Compound & Space group & Case & Theory & Result & experiment \\
\hline
K2CaSi4O10 & P-1, No. 2 & - & r2SCAN+rVV10 & magnetic moment 0.0 μB/atom & - \\
yttrium rhodium bismuth antimonide (Y32RhBi15Sb16) & Pm-3m, No. 221 & - & r²SCAN & B_0 62 GPa & - \\
Ti3Re2NiCu3 intermetallic & I4mm, No. 107 & - & r2SCAN, from the Fermi surface & mean free-carrier plasma frequency ω_pl 2.98 eV & - \\
strontium calcium iodide (SrCaI4) & P2/c, No. 13 & - & HSE & calculated E_gap 4.8 eV & - \\
Cu17Te3S10 & C2 & - & r²SCAN & magnetic moment 0.0 μB/atom & - \\
BiCu2SbS4 & Pmn21, No. 31 & wavelength: 1550 & HSE06 with independent particles, at long wavelengths & long-wavelength refractive index (HSE06-IPA) 3.18; Δn(ω→0) (IPA on HSE06 bands) 0.082 & - \\
lithium tin oxide (Li2Sn3O7) & Pnma, No. 62 & - & G0W0 with spin-orbit coupling & calculated E_gap 4.4 eV & - \\
BN(0 1 0) & Fmm2, No. 42 & - & r2SCAN+rVV10 & E_surf 0.2 J/m² & - \\
Mg2Be4GaAl3N8 & P-3m1, No. 164 & - & HSE & electron Fermi-surface complexity factor calculated with the HSE06 hybrid functional 1; effective mass m* of electrons along the axis of smallest mass from the HSE06 hybrid functional 0.34 m_0; HSE06 conduction-band effective mass in the heavy-mass direction 0.37 m_0; minimum same-k energy spacing from the lowest conduction band to the next near the conduction band minimum in HSE06 0.37 eV; assured n-type complexity factor calculated with the HSE06 hybrid functional 1; assured electron DOS mass m_de calculated with the HSE06 hybrid functional 0.34 m_0 & - \\
GdCuHg10Se4S8(0 1 0) & P1, No. 1 & - & r²SCAN & E_surf 0.2 J/m² & - \\
Ti3NbC2N2 & R-3m, No. 166 & - & GGA-PBEsol & magnetic moment 0.0 μB/atom & - \\
La4LuON4 & C2/m, No. 12 & - & r2SCAN+rVV10 & modulus of elasticity in shear 78 GPa; Young's modulus E 196 GPa & - \\
Zr6VBr11 & P-1 & - & r2SCAN+rVV10 & volumetric mass density 4.71 g/cm3; formation energy ΔE_cp relative to the most competing phases 118 meV per atom; cohesive energy of the solid 4.45 eV/atom & - \\
AgAl(CO3)(OH)2 & Imma, No. 74 & - & derived from HSE06, and from the study of self-trapping (r2SCAN+rVV10, with the carrier's self-interaction removed), with any spin-orbit correction & calculated conduction band minimum relative to the small hole polaron level, with any spin-orbit correction to E_g 2.08 eV & - \\
potassium vanadium oxide (KVO3) & Pbcm, No. 57 & - & HSE & calculated E_g^dir 4.65 eV & band gap 3.1 eV (powder, 295 K, diffuse reflectance) \\
RbGa4O(OH)3F8(1 0 0) & P1, No. 1 & - & r²SCAN & E_surf 0.5 J/m² & - \\